With revPBE+D3, we obtain for Na2In2SiS6 (space group Cc) a calculated minimum direct band gap of 2.41 eV. Experimentally, it has a band gap of 3.27 eV (monoclinic).

Calculations on zinc-blende BeSe (space group F-43m) (on the r2SCAN structure) with G₀W₀@r2SCAN yield a calculated minimum direct band gap of 6.06 eV. Experiment gives BeSe (F-43m) a smallest direct gap of 5.5 eV (zincblende, direct gap at zone centre).

With PBE+U, we obtain for CaFeSi2O6 (space group C2/c) a calculated minimum direct band gap of 3.11 eV.

With LDA, we obtain for haydeeite (Cu3Mg(OH)6Cl2) a calculated minimum direct band gap of 0.48 eV.

Calculations on BaCuSF (space group P4/nmm, tetragonal) with r2SCAN+D3 yield a calculated minimum direct band gap of 1.85 eV. Experimentally, it has a band gap of 3.2 eV (298 K, bulk sample, undoped).

Calculations on AlBr3 (space group P2_1/c, monoclinic) with vdW-DF2 yield a calculated minimum direct band gap of 3.46 eV.

With B3LYP, we obtain for wurtzite-derived ZnSiN2 (structure relaxed at the r²SCAN level) a calculated minimum direct band gap of 5.64 eV.

With GLLB-SC, we obtain for CdIn2S4 (space group Fd-3m) (on the r2SCAN structure) a calculated minimum direct band gap of 2.62 eV. As measured, it has a smallest direct gap of 2.5 eV (300 K, reflectivity).

Calculations on CsSc(SeO3)2 (space group Pnma, orthorhombic) (structure relaxed at the r²SCAN level) with G₀W₀@r2SCAN yield a calculated minimum direct band gap of 7.20 eV. Experimentally, it has an optical gap of 5.2 eV (298 K, UV-vis diffuse reflectance).

With evGW0, we obtain for rock-salt SnTe (structure relaxed at the r²SCAN level) a calculated minimum direct band gap of 0.32 eV. Experimentally, SnTe (Fm-3m) has a band gap of 0.18 eV (NaCl type, 300 K).

Calculations on alpha-Cd3P2 (space group P42/nmc) (on the r2SCAN structure) with G₀W₀@HSE06 yield a calculated minimum direct band gap of 0.61 eV. As measured, it has a band gap of 0.56 eV (tetragonal, low temperature, from Kane-model analysis, optical measurements).

With r2SCANh, we obtain for NiSO4·H2O (space group C2/c) a calculated minimum direct band gap of 5.00 eV.